First-principles data

compound; space group; system; functional; remark; result; experiment
RuCp2 adsorbed on amorphous SiO2 with 2.1 OSiMe3 and 2.1 OH per nm²; -; coverage 0.69 per nm², intact; RPBE-D3//r²SCAN+rVV10; "not checked against measurements; distant slab atoms move, so it may depend on the cell's size; one small patch, and a learned potential made the glass; the surface is metastable, as it has a lower form"; electronic adsorption energy ΔE_ads, exothermic negative -0.77 eV; -
gaseous WHF3; -; name: trifluorohydridotungsten; r²SCAN-D4//ωB97X-D3(BJ); the singlet is spin-contaminated, so the true gap is probably about twice this; ΔE(triplet → singlet) excluding zero-point energy 0.37 eV; -
shorted MIM capacitor with a wurtzite AlN(0001) layer and SrMoO3(001) electrodes (SrO termination); -; 8 cation planes thick, cubic perovskite SrMoO3 strained to fit the film, single domain; PBEsol on r²SCAN+rVV10 geometries; "the same calculation in r2SCAN+rVV10 missed its lab check; an electrode reconstructed; an interface reacted; sensitive to spin; includes any change in the interface's bonding"; Φn(P away from electrode) − Φn(P toward electrode) 3.21 eV; -
Sc2Ni2In; P4/mbm; -; r2SCAN meta-GGA; -; "lattice parameter along the a axis 7.145 angstrom; length of lattice vector c 3.309 angstrom"; a = 7.168, c = 3.332 Å (X-ray powder diffraction)
isolated Mo adatom on Cu(100) covered with 0.25 ML of N; -; -; transition-state theory on RPBE; "not checked against measurements; the adatom is metastable, as it's lower once it enters or rearranges the surface; the added element's arrangement is assumed; the prefactor is assumed, and may be tenfold off"; "hop frequency per pathway in the easiest direction at 25 °C 9.2e-14 s⁻¹; hop frequency per pathway in the easiest direction at 100 °C 1.8e-08 s⁻¹; hop frequency per pathway in the easiest direction at 250 °C 0.021 s⁻¹; hop frequency per pathway in the easiest direction at 400 °C 51 s⁻¹"; -
amorphous In-Ga-Zn oxide (In:Ga:Zn = 1:3:2); -; "O atom (bonded to 2 Ga and 1 Zn; 3.48 Å from the defect) at an O vacancy holding two H (charge 0; as two H on metals; the missing O was bonded to 2 Ga and 1 Zn; nearest metals Ga at 1.7 Å, Zn at 2.0 Å, Ga at 2.0 Å, Ga at 3.1 Å and In at 3.4 Å)"; HSE06 on r²SCAN geometries; "such values missed their lab check; a learned potential made the glass"; C_Q (e²qQ/h) of ¹⁷O 6.07 MHz; -
gas-phase protolysis Al(CH3CH(CH3)O)(CH3)2 + HCOOH → Al(HCOO)(CH3)2 + CH3CH(CH3)OH; -; -; PBE0-D3(BJ)//ωB97X-D3(BJ); -; ΔH_rxn at 298 K -66.6 kJ/mol; -
bare (111)-oriented rhodium surface; -; "C atom (in C6H18N3Sn; bonded to 3 H and N; one of 6 alike) of reacted Sn(NMe2)4 (split into C6H18N3Sn (on Rh) and C2H6N (on Rh)), coverage 1.01 per nm²"; r²SCAN ΔSCF on r²SCAN+rVV10 geometries; "not checked against measurements; other products may be lower"; "vacuum-referenced C 1s binding-energy shift (using the adsorbate-free surface work function) relative to C bonded to 3 H and N in gaseous Sn(NMe2)4 -0.65 eV; initial-state contribution to the C 1s core-level shift relative to C bonded to 3 H and N in gas-phase Sn(NMe2)4, after adding the work function of the adsorbate-free surface 1.77 eV; final-state (screening) part of the C 1s shift (relative to C bonded to 3 H and N in gaseous Sn(NMe2)4, after adding the adsorbate-free surface's work function) -2.42 eV"; -
homolytic cleavage of the Ge–H bond in gaseous GeH; -; -; ωB97M-V//ωB97X-D3(BJ); "not checked against measurements; an atom's spin-orbit lowering may be too small"; bond dissociation energy D_0 2.81 eV; -
P21/c Hf0.5Zr0.5O2 with 12.5% of the cations replaced by Gd, charge-balanced by O vacancies at 3.12% site concentration; -; clamped to the polar phase's (001) plane at +2% biaxial strain, in its own lowest orientation, one quasi-random Hf14Zr14Gd4O62 cell; r2SCAN meta-GGA; "not checked against measurements; 4f levels left out"; calculated bandgap energy (counting any defect levels) 4.13 eV; -
wurtzite AlN with Zn on 12.5% of the cation sites and Si on 12.5% of the cation sites; -; stress-free, one quasi-random Al36Zn6Si6N48 cell, lowest unconstrained path found for polarization reversal in 48 formula units; r²SCAN+rVV10; -; "V‡ per cation site 21.20 Å3; axial ratio c/a at the transition state 1.629; calculated bandgap energy (at the transition state) 2.95 eV"; -
N on O's site in amorphous In-Ga oxide (In:Ga = 1:1); -; at an O site originally bonded to Ga at 1.90 Å, Ga at 1.92 Å, In at 2.24 Å; DD-PBE0; "a learned potential made the glass; not checked against measurements, and a related check on crystals missed; one site in one model; may include the glass's own relaxation; includes a lasting rearrangement of the glass"; "charge-state transition level (-/+) under the CBM 1.09 eV; charge-state transition level (-/+) referenced to the VBM 2.48 eV"; -
Ta2Se; P4/nmm; r2SCAN structure; r²SCAN + SOC; without dispersion, so weakly bound layers or chains may lie too far apart; "G/A (ballistic) across (001) 0.161 ×10¹⁵ S/m²; G/A (ballistic) across (100) 0.317 ×10¹⁵ S/m²; G/A (ballistic) across (110) 0.305 ×10¹⁵ S/m²; G/A (ballistic) across (101) 0.308 ×10¹⁵ S/m²; G/A (ballistic) across (111) 0.302 ×10¹⁵ S/m²"; -
pseudomorphic Os overlayer on Ni(111); -; 1 monolayer; r²SCAN+rVV10; the program warned about an electronic state; "work function (WF) 5.54 eV; minimum first-layer–substrate Ni distance 2.56 angstrom; first-layer Bader charge per atom -0.08 e; abs(ms) per atom in the topmost layer, Hirshfeld partitioning 0.06 μB; surface-layer d-band centre with respect to the Fermi level -2.32 eV"; -
a-Ga-Zn-O (cation ratio Ga:Zn = 1:5); -; "Zn atom (with a share of the trapped electrons; neighbours O at 2.07, 2.17 and 2.21 Å; H at 1.74 Å; nearest metal Zn at 2.43 Å; 1.69 Å from the defect) at an O vacancy holding one H (charge -1; as H on metal; the missing O was bonded to 4 Zn; nearest metals Zn at 1.7 Å, Zn at 2.1 Å, Zn at 2.2 Å, Zn at 2.7 Å and Ga at 3.1 Å)"; LAK on r²SCAN geometries; "such values missed their lab check; a learned potential made the glass; it may ionize in a larger cell; metals trap two of the electrons, and in HSE06 such forms are almost never as stable as charge +1"; "⁶⁷Zn quadrupolar coupling constant C_Q -13.5 MHz; asymmetry parameter of the nuclear quadrupole interaction 0.71"; -
zircon-type HfSiO4; -; (F_O + H_i) complex, charge 0, C1 symmetry; r2SCAN meta-GGA; -; "bond length r(H–Si) at the defect centre (96-site cell, one-point Brillouin-zone sampling) 1.452 angstrom; bond length r(F–H) at the defect centre (96-site cell, one-point Brillouin-zone sampling) 2.017 angstrom; net spin magnetic moment 0 μB"; -
polar orthorhombic (Pca21) ZrO2 with Ba on 3.12% of the cation sites and compensating vacancies on 1.56% of the O sites; -; clamped to the polar phase's (111) plane at +3% biaxial strain, in its own lowest orientation, one quasi-random Zr31BaO63 cell; GGA-PBEsol; not checked against measurements; "min(apc, bpc, cpc) 5.118 angstrom; middle pseudocubic lattice parameter 5.143 angstrom; max(apc, bpc, cpc) 5.342 angstrom"; -
Ni(EtCp) adsorbed on Si-terminated NiSi2(111); -; -; rev-vdW-DF2; -; "q_ads (Bader) -0.66 e; work function change upon adsorption at one adsorbate per 1.15 nm² -0.52 eV; upper end of the adsorbate's harmonic vibrational spectrum 3127 cm^-1"; -
bare W(110); -; inhibitor layer of butyltrihydroxysilane (bound by Si(nBu)(OH)3 → SiC4H11O3* + ½ H2), 1.48 nm² cell; r²SCAN+rVV10; "this method missed its lab check on layers' densities and losses; its electronic state is in doubt"; saturation coverage θ_sat (filled until no sites remain or further molecules gain over 1.6 eV less than the first) 5.4 molecules per nm²; -
the aqueous cleavage of the Si-C bond of SiF3-CH2SiH3 (a cluster model of SiC or SiCO) by OH⁻; -; 3 further explicit waters, etchant at 1 mol/L, associative path; LC-ωPBE-D3(BJ)/SMD//B3LYP-D4; this method missed its lab check; "Gibbs free energy of the reactant complex relative to the separated reactants at 25 °C 32.1 kJ/mol; free energy ΔG of the reaction intermediate referenced to infinitely separated reactants (adduct, 25 °C) -53.2 kJ/mol; Gibbs energy of the second transition state relative to the separated reactants (Si-O forms, Si-C breaks and H transfer, 25 °C) 86.4 kJ/mol; G_rel of the product complex (25 °C, reference: infinitely separated reactants) -139.8 kJ/mol"; -
Al(C2H5)(dmap) adsorbed on Al-terminated θ-CuAl2(001); -; dmap: 1-dimethylamino-2-propoxide; rev-vdW-DF2; -; "aluminum–nitrogen bond length in the adsorbate 2.12 angstrom; longest C-N bond length in the adsorbate 1.49 angstrom"; -
N-doped Σ7 (21-30)[0001] symmetric tilt grain boundary of hcp Ru; -; one solute atom per 0.61 nm²; r2SCAN meta-GGA; this method missed its lab check; solute binding energy at the most stable site relative to an interstitial site in bulk Ru, negative if bound -1.74 eV; -
aluminum cluster (n = 5) on a bare GaAs(110) substrate; -; lowest form found, unreacted with the surface; rev-vdW-DF2; "the same calculation in r2SCAN+rVV10 missed its lab check; may include a change of the surface itself; the program warned about an electronic state; the flat form isn't level"; energy cost of splitting off one atom as an isolated adatom 0.68 eV; -
amorphous Al2O3 with 7.2 OH per nm²; -; "reaction Mo(cht)(CO)3 → Mo(cht)(CO)2* + CO (Mo(cht)(CO)3 = tricarbonyl(cycloheptatriene)molybdenum) at a full inhibitor layer of ethanol (bound by EtOH + OH* → C2H5O* + H2O; 5.4 per nm²), 1.11 nm² cell, gas at 10 Pa"; transition-state theory on HSE06-D3(BJ)//r²SCAN+rVV10; "not checked against measurements; from a constrained structure, not a true saddle; one patch of a glass that a learned potential made; the slab has a lower form; with estimated vibrations"; decadic logarithm of the rate coefficient in s⁻¹ for reaction out of the adsorbed state at 250 °C -39.8; -
wet-etch reaction in which liquid water breaks the Si-Si bond of silicon modeled as a Si(OH)2F-SiH3 cluster; -; 3 further explicit waters, in pure water, associative path; ωB97M-V/C-PCM//B3LYP-D4; this method missed its lab check; "Gibbs free energy of the reactant complex relative to the separated reactants at 25 °C 7.5 kJ/mol; G_rel of the Si–O bond-forming, H-transfer transition state TS1 (25 °C, zero at separated reactants) 61.3 kJ/mol; free energy ΔG of the reaction intermediate referenced to infinitely separated reactants (adduct, 25 °C) 55.6 kJ/mol; Gibbs free energy of TS2 (Si–Si cleavage with 3 H transfers) relative to the separated reactants at 25 °C 94.3 kJ/mol; G_rel of the product complex (25 °C, reference: infinitely separated reactants) -103.7 kJ/mol"; -
TiAl; P4/mmm; L10 structure; GGA-PBEsol; -; "lattice parameter along the a axis 3.955 angstrom; length of lattice vector c 4.040 angstrom"; -
otherwise H-terminated Si(110); -; "reaction Si2H5* + H* → SiH2* + SiH4(g) (elimination from an adsorbed fragment; the group's SiH3 leaves with the other site's H, and its Si atom bonds to that site) at two bonded surface atoms (Si-Si2H5 and Si-H), 1.25 nm² cell"; r²SCAN+rVV10; -; "zero-point correction to the activation barrier -0.07 eV; zero-point correction to the reaction energy (to the separated products) -0.05 eV"; -
amorphous In-Ga-Zn oxide (In:Ga:Zn = 10:1:1); -; "Ga atom (bonded to 5 O; 2.81 Å from the defect) at interstitial H (charge -1; as a hydroxyl; nearest metals In at 2.6 Å, Ga at 2.6 Å, Ga at 2.8 Å, In at 2.8 Å and In at 3.1 Å)"; HSE06 on r²SCAN geometries; "such values missed their lab check; a learned potential made the glass; it may ionize in a larger cell; metals trap two of the electrons, and in HSE06 such forms are almost never as stable as charge +1; includes a lasting rearrangement of the glass"; ⁷¹Ga NMR quadrupolar coupling parameter C_Q 15.3 MHz; -
gas-phase dissociative electron attachment e⁻ + Ti(OEt) → Ti⁻ + OEt; -; -; CCSD(T)//ωB97X-D3(BJ); "not checked against measurements; a ground state's spin is unsure; a structure keeps a stray imaginary mode"; thermochemical threshold Eth(0 K) 3.99 eV; -
F⁻-induced Ge–Si bond scission in the SiGe model cluster GeH3-SiH3 in water; -; 3 further explicit waters, etchant at 1 mol/L, direct path with no adduct; DLPNO-CCSD(T)/CBS//B3LYP-D4 plus ωB97M-V/SMD solvation; "this method missed its lab check; no saddle was found, so a constrained structure stands in for it; in ωB97M-V/SMD it lies below a neighboring minimum, so is no barrier from that side"; "free energy ΔG at 25 °C of the first activated complex, in which Ge-F forms as Ge-Si breaks, taking the separated reactants as zero 167.4 kJ/mol; Gibbs energy at 25 °C of the second transition state, where the germanium–oxygen bond forms, referenced to infinitely separated reactants 172.4 kJ/mol"; -
freestanding monolayer h-BN with Ti substituted at the B site; -; -; r²SCAN+rVV10; such values missed their lab check; "charge-state transition level (0/+) referenced to the VBM 1.13 eV; vacuum-referenced (+1/0) charge transition level -4.91 eV"; -
Si–O bond scission in Si(OH)3-OSi(OH)3, a molecular model of SiO2, via acidic hydrolysis with H3O⁺ in water; -; no further explicit waters, etchant at 1 mol/L, associative path; ωB97M-V/SMD//B3LYP-D4; "this method missed its lab check; with so few waters the separated reactants lie too high, so the etchant seems too reactive"; "Gibbs free energy of the reactant complex relative to the separated reactants at 25 °C -15.1 kJ/mol; relative Gibbs energy of TS1 (Si-O formation, 25 °C, separated reactants taken as zero) 72.7 kJ/mol; free energy ΔG of the reaction intermediate referenced to infinitely separated reactants (adduct, 25 °C) 49.0 kJ/mol; Gibbs energy of the Si–O cleavage transition state (TS2) at 25 °C measured from the reactants at infinite separation 60.0 kJ/mol; G_rel of the product complex (25 °C, reference: infinitely separated reactants) 29.4 kJ/mol"; -